Within PBEsol+SOC, CoPdAu2In (space group P3m1) (remark: not the ground state) is found to have a density of states within about 0.2 eV of the Fermi energy of 1.061 states/eV per atom, a maximum local spin moment of 1.880 Bohr magnetons and a magnitude of the largest atomic orbital magnetic moment of 0.137 Bohr magnetons.
Within HSE, Nb3B4 (space group Immm) is found to have a calculated band gap E$_{g}$ of 0.00 eV. Measurements on it find a band gap of 0 eV (metallic, no gap).
Within HSE, CoMg$_{2}$O$_{6}$Sr$_{3}$ (space group #5) is found to have a calculated band gap E$_{g}$ of 3.07 eV.
AlInLi$_{2}$Se$_{4}$ (space group #82) was studied in HISS, where its compression modulus equals 39 GPa.
N$_{4}$Ti$_{4}$Zr (space group #87) ((001) biaxial strain, ε = -4.5%) was studied in HSE, where its average volume per atom equals 10.3 Å3/atom.
La2Hf2O7 (space group C2/m) was studied in vdW-DF3-opt2, where its average volume per atom equals 18.0 Å3/atom.
Within HSE, CaSSeY (space group #160) ([0001]–[1$\bar{1}$00] shear strain: +3.6%) is found to have a density of states within about 0.2 eV of the Fermi energy of 0.307 states/eV per atom, a Fermi velocity averaged over the Fermi surface of 6.887 10⁵ m/s, an elastic strain energy of 5.719 meV/atom and a shearing stress (τ) of 2.238 GPa.
Within HSE, PtSr$_{2}$Zn (space group #160) is found to have a lowest Γ-point phonon frequency excluding acoustic modes (imaginary reported as negative) of 72.86 cm^-1.
scandium vanadate (space group #63) was studied in GGA-PBEsol, where its calculated band gap E$_{g}$ equals 3.02 eV. In experiments on ScVO4 (I41/amd), the optical gap is 3.49 eV (77 K, lowest band of the luminescence excitation spectrum).
InTi$_{2}$W (space group #123) (uniaxially strained by +3% along [110]) was studied in HSE (remark: without LO-TO splitting), where its ω$_{max}$(Γ) equals 311 cm^-1.
Within r²SCAN, Au$_{2}$CdMg$_{3}$Pd$_{6}$ (space group #107) (remark: without LO-TO splitting) is found to have an ω$_{max}$(Γ) of 279 cm^-1.
rubidium hexafluorotantalate (space group #225) was studied in r²SCAN, where its formation energy from the elements equals -3.50 eV per atom.
Within HSE03, MoTi$_{4}$ (space group #87) is found to have a calculated band gap E$_{g}$ of 0.00 eV.
Within DD-RSH-CAM+SOC, Ge$_{4}$OS$_{7}$ (space group #8) is found to have a calculated band gap E$_{g}$ of 1.52 eV.
As$_{3}$CuSn$_{2}$ (space group #9) was studied in r²SCAN, where its average volume per atom equals 25.6 Å3/atom.
Within vdW-DF, NZr$_{2}$ (space group #58) is found to have a density of states within about 0.4 eV of the Fermi energy of 0.548 states/eV per atom.
Within HSEsol, AuBaSn (space group #194) (+1.5% biaxial strain in (11$\bar{2}$0), no Poisson relaxation) is found to have a lowest Γ-point phonon frequency excluding acoustic modes (imaginary reported as negative) of 34.15 cm^-1.
Within r²SCAN, KLa$_{2}$NbO$_{6}$ (space group #12) (+2% biaxial strain in (001), no Poisson relaxation) is found to have a lowest Γ-point phonon frequency excluding acoustic modes (imaginary reported as negative) of 81.97 cm^-1.
Within OFR2, TiPtAg (space group I4mm) is found to have a density of states within about 0.2 eV of the Fermi energy of 0.484 states/eV per atom and a Fermi velocity averaged over the Fermi surface of 3.693 10⁵ m/s.
Within GGA-PBEsol, F$_{6}$PdRu (space group #148) (remark: doubtful: a reported test of magnetic order or of stability may not show what is said of it) is found to have a maximum local spin moment of 1.048 Bohr magnetons.
Within HSE, MnMo2Al3 (space group Cmmm) (remark: not the ground state) is found to have a net magnetic moment μ of 0.00 μB/atom.
Within optB88-vdW, SSeZn$_{2}$ (space group #115) is found to have an average volume per atom of 22.0 Å3/atom.
MoNiSi$_{3}$Zr (space group #38) was studied in MS-B86bl, where its density of states within about 0.2 eV of the Fermi energy equals 0.423 states/eV per atom.
Cu2ZnSnS4 (space group P-42m) was studied in HSE, where its average volume per atom equals 20.2 Å3/atom. As measured, Cu2ZnSnS4 (I-4) has a volume of 20.02 Å³/atom (293 K, diffraction).